Calculated properties

[hybrid DFT (HSE06)] Sc₇GaN₈ [I4/mmm], on the lattice of Sc7InN8: theoretical E_g (direct) = 1.220 eV
[GW (G0W0@r²SCAN)] h-boron nitride, -0.75% uniaxial strain along [1-100]: theoretical E_g (direct) = 6.608 eV [expt.: BN (hexagonal (layered), P63/mmc): smallest direct gap 6.42 eV (film, 300 K, photocurrent excitation spectroscopy)]
[PBEsol+D3(BJ)] InGaZnO4 [R3m], +2% biaxial strain in the (0001) plane: theoretical E_g (direct) = 1.169 eV [expt.: unstrained InGaZnO4 (R-3m): band gap 3.5 eV (single crystal)]
[HSEsol] Lu₆TeO₁₂ [R-3]: theoretical E_g (direct) = 4.808 eV
[DFT (r2SCAN)] Na₂CdTe₂ [P3m1]: theoretical E_g (direct) = 1.067 eV
[DD-r²SCANH] RbAlC₂O₆ [R-3]: theoretical E_g (direct) = 9.805 eV
[HISS+SOC] SnTe [Pnma], at 1 GPa: theoretical E_g (direct) = 0.829 eV [expt.: SnTe (Fm-3m) at ambient pressure: band gap 0.18 eV]
[hybrid DFT (HSE06)] RbLiCdS2 [I-4m2]: theoretical E_g (direct) = 3.041 eV
[optB88-vdW] TiGeSi₂O₈ [Immm], +1.6% biaxial strain in the (001) plane: theoretical E_g (direct) = 1.494 eV
[hybrid DFT (HSE06)] MgIn₂SiN₄ [I-42m]: theoretical E_g (direct) = 2.596 eV
[vdW-DF3-opt1] α-Zn2V2O7 [C2/c]: theoretical E_g (direct) = 2.561 eV
[HLE17] MgPb₃SeSTe₂ [Pm]: theoretical E_g (direct) = 1.738 eV